Computed values

* cubic Na$_3$PS$_4$ [I-43m, No. 217], +4.5% uniaxial strain along [111]: HSE06@PBE computed bandgap energy 3.3 eV [expt.: unstrained Na3PS4 (P-421c): band gap = 4.05 eV (powder, UV-vis diffuse reflectance)]